Computed values

Task: estimate the hybrid DFT (HSE06) result for Ca(OH)2 (C2/c).
Answer: calculated band gap 6.2 eV

Task: estimate the hybrid DFT (HSE06) result for Ag6Cs12F19 (P1).
Answer: calculated band gap 1.9 eV

Q: What does DFT (r2SCAN) give for O2Pt (R-3m)?
A: The calculated band gap is 1.7 eV.
Experiment gives O2Pt (P-3m1) a band gap of 1.8 eV (nanostructure, quoted from Jin et al.).

Task: estimate the DD-r²SCANH with spin-orbit coupling result for AsAt3Ba3 (Pmmm).
Answer: calculated band gap 2.3 eV

Q: What does hybrid DFT (HSE06) give for BO3Rh (R-3c)?
A: The calculated band gap is 3.1 eV.

Q: What does hybrid DFT (HSE06) give for NaSe2Ta (P6_3/mmc)?
A: The calculated band gap is 0.9 eV.

Task: estimate the hybrid DFT (HSE06) result for CsAuAs (Cmce).
Answer: calculated band gap 1.1 eV

Task: estimate the hybrid DFT (HSE06) result for Br3Ce (P6_3/m).
Answer: calculated band gap 4.3 eV
When Br3Ce (P63/m) is measured, the optical gap is 3.6 eV (film, lowest absorption peak).

Q: What does GW (G0W0@r²SCAN) give for BeCa2N4Y2 (I4/mmm) (start: r²SCAN)?
A: The calculated band gap is 1.8 eV.

Task: estimate the hybrid DFT (HSE06) result for NaMg2GaS4 (I-4).
Answer: calculated band gap 3.7 eV

Task: estimate the hybrid DFT (HSE06) result for CdCN2 (R3m).
Answer: calculated band gap 3.2 eV

Task: estimate the hybrid DFT (HSE06) result for CuNaO (I4/mmm).
Answer: calculated band gap 2.7 eV